First-principles data

According to r²SCAN, Li₂Ni₂Si [I4₁/amd] has an enthalpy of formation of -0.01 eV atom⁻¹. At the r2SCAN, for the best-conducting or the mean polarisation level, AlMoPt [F4̄3m] shows a lowest plasmon energy ħω_p (highest-conductivity or averaged polarization) of 15.98 eV. At the HSE06 level, CuGa₂ITe₃ [Cm] shows a computed Eg (direct) of 1.37 eV. At the r²SCAN level, Be7NbO9F [P2] shows an energy relative to competing phases of 23 meV atom⁻¹. According to r²SCAN, Ba2N [R-3m] has an electrical resistivity due to phonon scattering at 300 K in the direction of highest conductivity, calculated with r²SCAN of 48.94 μΩ cm, a resistivity anisotropy ρ_max/ρ_min (r2SCAN) of 21.76, an electrical resistivity due to phonon scattering at 77 K, calculated with Ziman's formula and the r2SCAN functional of 11.11 μΩ cm, a r2SCAN phonon-limited TCR at 300 K of 0.37 % per K, a Drude relaxation time at 300 K of 15.1 fs and a Drude plasma frequency calculated with r2SCAN of 2.13 eV. At the r2SCAN+rVV10 level, BaS3 [P21212] shows an atomic volume of 26.5 Å³ per atom. As measured, BaS3 (P21212) has a volume of 24.16 Å³/atom (diffraction). According to HSE06, of the electrons alone, at long wavelengths, TlAlF4 [I4/mcm] has a birefringence magnitude of 0.101 and an index of refraction of 1.612. According to r²SCAN, a (2 1 1) slab of GeNb₆Sb [Pm3̄] has a work function φ of 3.77 eV. At the r²SCAN level, alpha-germanium monosulfide shows an ion-clamped dielectric constant of 9.36, a min. optical phonon freq. of 35 cm^-1, a top of the phonon spectrum at Γ with the LO–TO correction applied of 343 cm^-1, a highest principal index of refraction of 3.13 and an average transverse effective charge of germanium of 2.48 e. In the lab, it shows an electronic permittivity of 14.8 (along c). According to r2SCAN+rVV10, Hf₂O₈SiTi [I4̄] has a theoretical density of 7.68 g/cm3, an energy relative to competing phases of 29 meV atom⁻¹ and a cohesive energy of the solid of 7.36 eV atom⁻¹. According to r2SCAN with independent particles and HSE06's gap, at long wavelengths, FO₂RbTe [P2₁/m] has a long-wavelength birefringence in the independent-particle approximation of 0.153 and a static refractive index in the independent-particle approximation of 1.70. At the phonons alone in PBEsol, at 300 K level, ScCoAl4Si [P4/mmm] shows an electron mean free path at 300 K of 12.9 nm. According to r²SCAN, CuGaGe [F4̄3m] has a magnetization M of 0.00 μ_B/atom. At the r²SCAN level, Na2CdZnF6 [R3] shows a theoretical density of 4.25 g/cm3, an energy relative to competing phases of 22 meV atom⁻¹ and a cohesive energy of the solid of 3.70 eV atom⁻¹. According to r2SCAN+rVV10 with independent particles and HSE06's gap, at long wavelengths, I₂Sb₂SnTe₃ [R3̄m] has a long-wavelength birefringence in the independent-particle approximation of 0.553 and a static refractive index in the independent-particle approximation of 4.44. At the r²SCAN level, BeHf₂Si [Amm2] shows an atomic volume of 16.2 Å³ per atom. At the DD-r2SCANH with spin-orbit coupling level, K2CuAs [Cmcm] shows a computed bandgap energy of 2.26 eV. At the r²SCAN level, CsHPt [Cmcm] shows an atomic volume of 26.3 Å³ per atom. At the GGA-PBEsol level, As₂BaCu₂ [I4/mmm] shows a magnetization M of 0.00 μ_B/atom. At the r2SCAN+rVV10 level, BH₂N [Pmn2₁] shows an enthalpy of formation of -0.64 eV atom⁻¹. At the r²SCAN level, GaLuSSe [R3m] shows an enthalpy of formation of -1.41 eV atom⁻¹. At the r²SCAN level, Cl₃CsRb₂ [P3̄m1] shows an atomic volume of 32.3 Å³ per atom. At the r²SCAN level, Fe₂Ge₂RuTc₃ [P4̄m2] shows an enthalpy of formation of -0.12 eV atom⁻¹. According to r2SCAN, for the best-conducting or the mean polarisation, Ga₃HfN₄ [P3m1] (remark: above a zero of ε1 at 1.70 eV that is too damped to count) has a lowest plasmon energy ħω_p (highest-conductivity or averaged polarization) of 19.44 eV.